Computed values

Cd2MnS2Se [P3m1] | SevenNet-l3i5 (machine-learned potential) (remark: not the ground state) | mean atomic volume 26.1 Å³ per atom
AlBN<sub>2</sub> [P-6m2, #187], at 4.5 gigapascals | PBE+D3(BJ) | relative volume variation -10.92 %
Mo2Se3Te [P3m1], +1.6% biaxial strain in the (0001) plane, other dimensions held | PBE+D3(BJ) | average nearest-neighbor distance 2.574 Å | distance from molybdenum to the closest atom in its first coordination shell 2.540 Å | longest center-to-vertex distance in the Mo coordination polyhedron 2.711 Å
BaTi<sub>3</sub>O<sub>6</sub> (barium titanium oxide) [P4/mmm, #123] | DFT-PBE | lattice parameter a 3.954 Å | c-axis length 7.781 Å | D<sub>calc</sub> 5.146 g/cm3 | average nearest-neighbor distance 2.094 Å
ZnIn<sub>2</sub>Se<sub>4</sub> (zinc indium selenide) [I-4, #82] | DFT-PBE | G<sub>VRH</sub> 16.82 GPa | E<sub>VRH</sub> 42.21 GPa | C<sub>11</sub> 41.61 GPa | C<sub>12</sub> 23.21 GPa | C<sub>13</sub> 21.15 GPa
Pb<sub>4</sub>SnTe<sub>5</sub> (lead tin telluride) [I4/mmm, #139] | DFT-PBEsol | mean atomic volume 33.0 Å³ per atom
Ge<sub>5</sub>Si [P3m1, #156], at 1.5 gigapascals | PBE0 | computed minimum vertical band gap 1.852 eV
Rb<sub>2</sub>N<sub>2</sub>O<sub>3</sub>Se<sub>2</sub>S [Pm, #6], under biaxial strain of -0.8% in the (001) plane | DFT-PBEsol | strain energy E<sub>s</sub> 0.371 meV/atom | mean in-plane normal stress in the tension-positive convention -0.163 GPa
wurtzite BP | DFT-r2SCAN (remark: doubtful: it includes the strain energy of another functional's geometry) | formation energy -0.47 eV atom⁻¹; vs observed: BP (F-43m): formation enthalpy -115 kJ/mol, or -0.598 eV per atom (give or take 0.024, from β-rhombohedral boron and white phosphorus, at 298 K, by fluorine combustion calorimetry)
rock salt AgCl, -1.5% uniaxial strain parallel to [110] | DFT-PBEsol (remark: doubtful) | reciprocal of the direction-averaged inverse hole effective mass 0.647 m0
BaSn [Cmcm] | WC (remark: doubtful) | mean carrier speed at the Fermi energy 3.111 10⁵ m/s
InGaP2 [R3m], on the lattice of InGaAs2 | HSEsol | computed E<sub>g</sub> 0.85 eV; vs observed: unstrained Ga0.5In0.5P (CuPt-ordered, R3m): band gap 1.85 eV (298 K, ordered alloy, smallest gap observed)
cubic BaSnO<sub>3</sub> [Pm-3m, #221], under biaxial strain of +2.4% in the (110) plane | rigid-ion Morse (force field) (remark: without LO-TO splitting) | maximum zone-center phonon frequency (no LO-TO splitting) 657 cm⁻¹; vs observed: BaSnO3 (cubic perovskite, Pm-3m): highest zone-centre phonon 723 cm⁻¹ (single crystal, LO3 mode, flux-grown, far-IR spectroscopy)
Se [P3<sub>1</sub>21, #152], [11-20], [1-100] shear strain component = +4.5% | DFT (LDA) | strain energy E<sub>s</sub> 2.779 meV/atom | shear stress 0.862 GPa
chalcopyrite-type ZnGeP<sub>2</sub> | DFT-r2SCAN | lattice parameter a 5.444 Å | c-axis length 10.72 Å | D<sub>calc</sub> 4.178 g/cm3 | average nearest-neighbor distance 2.339 Å; vs observed: a = 5.463, c = 10.74 Å (chalcopyrite, 298 K), density 4.162 g/cm³ (single crystal)
VSe<sub>2</sub> (vanadium selenide) [P-3m1, #164] | PBE+D3(BJ) | mean atomic volume 18.8 Å³ per atom